First-principles data

Compound; Space group; Case; Method; Remark; Result; lab value
Y4ZrTa3As4; C2/m; -; r²SCAN; doubtful; "density of states within about 0.4 eV of the Fermi level 0.630 states/eV per atom; energy of mixing from YZrAs and YTaAs in the I4/mmm structure 8.572 meV/atom"; -
Nb5Ag; P4/mmm; on the lattice of Nb5Cu; HSE06; -; lowest optical phonon at the zone centre (negative if imaginary) 64.11 cm⁻¹; -
RuIn3; P42/mnm; -; rMS-RPBEl; -; calculated smallest direct gap 0.718 eV; -
HgPbF6; R-3; -; AFQMC; -; cohesive energy 3.004 eV/atom; -
Ni3AuIn4; Im-3m; -; PBEsol; -; bulk modulus 128 GPa; -
ScInAuAl; Pmmm; on the lattice of ScInGaAl; PBEsol; -; lowest optical phonon at the zone centre (negative if imaginary) 58.51 cm⁻¹; -
CsHSe; Ama2; -; PET-MAD-S 1.6 (machine-learned potential); -; lowest optical phonon at the zone centre (negative if imaginary) 35.40 cm⁻¹; -
ZrHfMo; P3m1; -; PBEsol+DMFT; -; "largest lasting moment of a d shell in the paramagnet 0.085 μB; largest instantaneous moment of a d shell 1.756 μB; mass enhancement of the quasiparticles 1.046"; -
AgGaSTe; Cc; -; BEEF-vdW; -; energy of formation -0.40 eV per atom; -
MnIr8; I4/mmm; -; HSEsol; -; calculated band gap 0.00 eV; -
Cd4Al2PNO4; Cm; -; HSE06; -; calculated band gap 1.11 eV; -
KRhTe2; P-3m1; -; PBEsol; -; mean electron mass 0.24 electron masses; -
B1 hafnium carbide; -; +1% uniaxial strain along [110]; r²SCAN; -; "lowest optical phonon at the zone centre (negative if imaginary) 405.8 cm⁻¹; electron-phonon coupling constant λ 0.198; electrons' mean free path at 300 K 22.82 nm"; -
MgCd2InPd6Si2; R3m; -; PET-OMat-S (machine-learned potential); -; bulk modulus 122 GPa; -
Sr2MgAg; P4mm; -; PBEsol; -; calculated band gap 0.00 eV; -
Be3Hg2SSe4; R3m; -; PBEsol; -; energy of formation -0.47 eV per atom; -
Y3CuPd2In3; P-6; -; PET-MAD-S 1.6 (machine-learned potential); -; volume 21.6 Å³ per atom; -
BaPbBr4; P-1; -; HSE06; -; calculated band gap 3.75 eV; -
CaLaPb6; Fm-3m; -; PET-OMAD-S (machine-learned potential); -; "transverse speed of sound in a polycrystal 1.148 km/s; elastic Debye temperature 124.7 K"; -
SrFeCoSi2; I-4m2; +2.25% biaxial strain in the (001) plane; r²SCAN; -; strain normal to the (001) plane -2.005 %; -
magnesium niobate (MgNb2O6); Amm2; -; HISS; without LO-TO splitting; top optical phonon 1045 cm⁻¹; MgNb2O6 (Pbcn): highest zone-centre phonon 906.8 cm⁻¹ (powder, doped, Raman)
Ca2Al2Se5; P-3m1; +1.5% biaxial strain in the (0001) plane; PBEsol+D3(BJ); -; calculated smallest direct gap 0.755 eV; -
CuZnIn2; P63/mmc; on the lattice of IrZnIn2; r2SCAN+SOC; doubtful; density of states within about 0.2 eV of the Fermi level 0.277 states/eV per atom; -
Ba2AsI; R-3m; -; N12-SX; -; calculated band gap 1.95 eV; -